Simulation summary

## Ca2NiPtGa [Cm]
HSE results
calculated E_gap: 0.00 eV

## NbW2Mo9 [Immm], under biaxial strain of +1.5% in the (010) plane
MN15-L results
calculated E_gap: 0.00 eV

## delta-AuSn [P63/mmc], -1.2% biaxial strain in the (0001) plane
HSE results
calculated E_gap: 0.00 eV
expt.: unstrained AuSn (B8_1, P63/mmc): band gap = 0 eV (a metal, no gap)

## AsTeS [C2/m]
DFT-LDA results
calculated E_gap: 0.16 eV

## La2NiAg [P4/mmm]
HSE results
calculated E_gap: 0.00 eV

## BiTaO4 (bismuth orthotantalate) [I4_1/amd]
DD-PBE0 results
calculated E_gap: 4.37 eV
expt.: BiTaO4 (P-1): band gap = 2.77 eV (powder, UV-visible diffuse reflectance)

## Mg2Pt [I4/mcm], using the Mg2Ni cell parameters
HSE results
calculated E_gap: 0.00 eV

## WC-type NbN [P-6m2], +4.5% shear strain between [11-20] and [1-100]
HSE results
calculated E_gap: 0.00 eV
expt.: unstrained NbN (Fm-3m): band gap = 0 eV (a metal, no gap)

## Bi2InTeSe3Cl [Cm]
PBEsol+D3 results
calculated E_gap: 0.79 eV

## GaAl2N3 [I4/mmm], under 20 GPa pressure
HSE results
calculated E_gap: 4.63 eV
expt.: GaAl2N3 (alloy, P63mc): band gap = 4.87 eV (film, optical transmittance and reflectance)

## TiNbCuAl3 [R3m]
r2SCAN+D3(BJ)-ATM results
calculated E_gap: 0.00 eV

## MgCdO2 [R-3m]
DD-PBE0 results
calculated E_gap: 3.21 eV